Simulation summary

Co1 Pt1 Si2 [P4mm] was studied in DFT-PBEsol, where its volume equals 12.7 Å³ per atom.
Hf1 S4 V1 [P-3m1] ((0001) plane strained biaxially by +1%) was studied in DFT-PBE, where its net moment equals 0.17 μB per atom.
Mg1 P2 Sn1 [P3m1] was studied in DFT-PBE (remark: without LO-TO splitting), where its top optical phonon equals 374 cm⁻¹.
Within DFT-PBEsol, Se1 Sr1 Te1 Zn1 [R3m] is found to have a volume of 26.6 Å³ per atom.
Ga2 N5 Sc2 Y1 [R3m] was studied in DFT-PBE, where its mean electron mass equals 0.41 electron masses.
Ni4HCl [P2/m] was studied in DFT-PBEsol, where its net moment equals 0.32 μB per atom.
Within PET-OMAD-S (machine-learned potential), Li3 S5 Se1 V3 [Cm] ((001) plane strained biaxially by +0.75%) is found to have an energy relative to the unstrained cell of 0.785 meV/atom and a mean in-plane stress, positive in tension of 1.129 GPa.
Cs2SnCl3I3 [R3m] was studied in SevenNet-l3i5+D3(BJ) (machine-learned potential), where its bulk modulus equals 12 GPa.
In the lab, unstrained LaAlO3 (rhombohedral perovskite, R-3c) shows a density of 6.51 g/cm³. In the lab, unstrained LaAlO3 (rhombohedrally distorted perovskite, R-3c) shows a = 3.79 Å (pseudo-cubic cell). Within DFT (LDA), rhombohedral LAO [R-3c] ((0001) plane strained biaxially by +1%) is found to have a lattice constant a of 5.362 Å, a lattice constant c of 12.89 Å, a density of 6.640 g/cm³, a mean distance to the nearest neighbour of 2.012 Å, a shortest distance from O to its first shell of neighbours of 1.894 Å and a longest distance from O to its first shell of neighbours of 1.894 Å.
Within PBE0+D3(BJ)-ATM, Al4 P3 Sb1 [Cm] is found to have a computed smallest direct gap of 2.030 eV.
Ba2CdHgTe4 [Pmn21] was studied in DFT-PBEsol, where its density equals 6.231 g/cm³, its mean distance to the nearest neighbour equals 2.937 Å, its lattice constant a equals 4.608 Å, its lattice constant b equals 8.325 Å, its lattice constant c equals 15.26 Å and its mean distance from the Te site to its first shell of neighbours equals 2.778 Å.
Experiment gives PbTiO3 (P4mm) a volume of 12.68 Å³/atom (298 K, diffraction). tetragonal perovskite PTO was studied in DFT-PBEsol (remark: doubtful: it relaxed to a cell whose proportions differ from the given one's by over 8%), where its volume equals 12.6 Å³ per atom.